Calculated properties

Experiment gives GaSb (F-43m) a shear modulus of 34 GPa (polycrystal, 298 K), a Young's modulus of 76 GPa (cubic, 298 K), a C11 of 88.34 GPa (single crystal, 300 K), a C12 of 40.4 GPa (cubic, 298 K), a C44 of 44.8 GPa (302 K, ultrasonic pulse-echo) and a Poisson's ratio of 0.3 (sphalerite).
Q: What does PBE+D3(BJ) give for zinc-blende GaSb in F-43m (remark: doubtful: the k-mesh, or the interpolation on it, may be too coarse)?
A: The G_VRH is 18.26 GPa, the Hill-averaged Young's modulus is 48.66 GPa, the c11 is 69.79 GPa, the c12 is 37.59 GPa, the c44 is 19.87 GPa and the VRH Poisson's ratio is 0.332.

Task: estimate the HSE06@PBE result for a 2D form of MgPbO2 in P4mm (2 layers) (remark: doubtful).
Answer: electron affinity 2.1 eV

Q: What does WC give for the (11-20) surface of NiTeSe in P3m1 (3.7 Å film) (remark: doubtful: the result may owe much to the strain of another method's geometry)?
A: The ionisation energy is 4.7 eV.

Q: What does DFT (PBEsol) give for the (11-20) RhCo surface in P-6m2 (6.5 Å film)?
A: The work function Φ is 4.5 eV.

Q: What does DFT (PBE) give for TlGa3Al4 in R-3m (remark: doubtful: it includes the strain energy of another functional's geometry)?
A: The ΔH_f is 0.2 eV per atom.

Q: What does rVV10 give for a neutral zirconium vacancy defect (Vac_Zr) (site 2 of 3) in Zr3PtS4Te4 in Pm (24-atom cell, from the pure elements)?
A: The defect formation energy is 5.2 eV.

Q: What does DFT (PBE) give for oxygen replacing nitrogen (O_N) in WMoN2 in P63/mmc (1 in 16) (remark: doubtful: it includes the strain energy of another functional's geometry)?
A: The ΔE_sub is 0.1 eV.

Q: What does DFT (PBE) give for the (11-20) Cd2ZnS3 surface in P3m1 (8.1 Å film)?
A: The surface formation energy is 0.3 J/m2.

Q: What does PBE+D3(BJ) give for chlorine replacing selenium (Cl_Se) (next to 1 Pt and 2 Sn) in Sn3PtS6Se2 in P1 (1 in 4)?
A: The a is 3.677 angstrom, the unit cell dimension b is 6.391 angstrom, the cell length c is 11.80 angstrom, the doped-site bond distance d_avg, averaged over the 3 nearest neighbours is 2.729 angstrom and the ΔV/V (per-atom volumes) is -0.070 %.

Task: estimate the hybrid DFT (HSE06) result for the (11-20) K2ClBr surface in R-3m (9.2 Å film).
Answer: calculated energy band gap 5.1 eV

Experiment gives Li2MnO3 (C2/m) a = 4.928, b = 8.527, c = 5.022 Å (monoclinic layered, honeycomb ordered, synchrotron powder diffraction, on the paper's own axes).
Q: What does DFT-LDA give for layered Li2MnO3 in C2/m?
A: The a is 4.833 angstrom, the unit cell dimension b is 8.356 angstrom and the cell length c is 4.905 angstrom.

Q: What does DFT (r2SCAN) give for the (11-20) MgHgTe2 surface in R3m (4.6 Å film)?
A: The electron affinity is 3.4 eV.

Task: estimate the PW91 result for the (110) surface of ZrTaC2 in P4/mmm (4.6 Å film) (remark: doubtful: it includes the strain energy of another functional's geometry).
Answer: surface formation energy 1.6 J/m2

Q: What does rev-vdW-DF2 give for neutral antisite molybdenum on the sulfur sublattice (Mo_S) in MoSSe in P-6m2 (24-atom cell, from the pure elements)?
A: The defect formation energy is 5.2 eV.

Q: What does DFT (PBE) give for the (11-20) SnGe2SeTe2 surface in P3m1 (6.4 Å film)?
A: The average nearest-neighbour interatomic distance is 2.673 angstrom.

Q: What does DFT-LDA give for the neutral hydrogen interstitial (H_i) in Ti2NbVO8 in P1 (36-atom cell, from the pure elements)?
A: The defect formation energy is 0.2 eV.